Calculated properties

BaHg2Si2Se7 (space group Pc) (+3% biaxial strain in the (001) plane) was studied in HSE06@PBE, where its theoretical band gap equals 1.89 eV. Within revPBE, a sheet of PbS is found to have a theoretical band gap of 1.68 eV. Si2CGe (space group Pm) (-1.5% biaxial strain in the (001) plane) was studied in DFT-PBEsol, where its theoretical band gap equals 0.00 eV. Within DFT-HSE06, Pb2AsTaO6 (space group Pmm2) is found to have a theoretical band gap of 0.31 eV. Within TPSS, Cs6CoZnCl10 (space group I-42m) (-2.4% uniaxial strain along [110]) is found to have a theoretical band gap of 1.84 eV. W2MoO9 (space group Cmmm) was studied in DFT-r2SCAN, where its theoretical band gap equals 0.56 eV. Within HSE03, Ba2TiZrO6 (space group P4/mmm) is found to have a theoretical band gap of 2.93 eV. Experiment gives Ba2TiZrO6 (alloy, Pm-3m) a band gap of 3.3 eV (diffuse reflectance). Within DFT-HSE06, SrFeCO2 (space group P4/mmm) (spins alternating (100) planes) is found to have a theoretical band gap of 0.00 eV.